Calculated properties

K2WCl6 in Fm-3m by DFT-r2SCAN → volume 25.9 Å³ per atom
CrN in P-6m2 by DFT-PBEsol → volume 7.8 Å³ per atom [experiment: CrN (Fm-3m): volume = 8.92 Å³/atom (diffraction)]
Ba3SrSi4N8 in Cm by DFT-PBEsol → volume 14.8 Å³ per atom
fcc Pt by EAM (force field) → volume 15.7 Å³ per atom [experiment: volume = 15.08 Å³/atom (diffraction)]
Tl4Ga4SeSTe6 in Amm2 by MACE-MPA-0 (machine-learned potential) → volume 31.6 Å³ per atom
Ge3Sn in Pmn21 by DFT-r2SCAN → volume 25.7 Å³ per atom
Co3Pd in Imm2 by DFT-PBEsol → volume 11.6 Å³ per atom
MoNi3 in Pmmn by DFT-PBE → volume 11.9 Å³ per atom [experiment: volume = 11.90 Å³/atom (diffraction)]
Sc2AlGa3As6 in P31m by PET-MAD-S 1.6 (machine-learned potential) → volume 24.9 Å³ per atom
La2Co3 in Cmce by PET-OMat-S (machine-learned potential) → volume 19.1 Å³ per atom [experiment: volume = 19.59 Å³/atom (diffraction)]
Zr4CuAuSe8 in F-43m by MACE-MPA-0 (machine-learned potential) → volume 24.5 Å³ per atom
SnGe2N4 in Imma by PET-OMAD-S (machine-learned potential) → volume 11.0 Å³ per atom